DFT results

## In4ScY3B4N12 [P3m1]
PBEsol results
bulk modulus B_0: 86 GPa

## MnP-type nickel monosilicide [Pnma], strained +6.75% in shear between [010] and [100]
AM05 results
density of electronic states g(E) within roughly 0.2 eV on either side of the Fermi level: 0.261 states/eV per atom
E(ε) − E(0): 24.17 meV atom⁻¹
shear stress: 9.737 GPa

## W4ZrC5 [P-6m2], keeping the NbW4C5 lattice
r2SCAN results
density of electronic states g(E) within roughly 0.2 eV on either side of the Fermi level: 0.304 states/eV per atom

## Sr2HfTiO6 [P4/mmm], -0.5% uniaxial strain along [100]
PBEsol results
E(ε) − E(0): 0.288 meV atom⁻¹
uniaxial stress (+ tensile, − compressive): -1.309 GPa

## InAu [P4/mmm], optimized from a Cmmm geometry
PBE results
bulk modulus B_0: 69 GPa

## ZrSe3 [P21/m]
rev-vdW-DF2 results
cell volume per atom: 23.8 A^3/atom
measured: volume = 23.89 Å³/atom (diffraction)

## Al2TeSe [R3m]
PBE+D3(BJ) results
remark: doubtful
c: 24.91 Å

## indium(II) telluride (InTe) [Fm-3m], -1% (001) biaxial strain
r2SCAN results
softest optical mode frequency at q = 0 (negative if unstable): 60.77 cm^-1